First-principles data

When zirconium titanate (No. 119) (ε_biax = -3% in the (001) plane) is calculated with HSE06, the theoretical minimum direct band gap is 4.285 eV. Experiment gives unstrained ZrTiO4 (alloy, Pbcn) a band gap of 3.65 eV (diffuse reflectance at room temperature).
When Rb3As5O9 (No. 157) is calculated with LDA, the theoretical minimum direct band gap is 2.892 eV.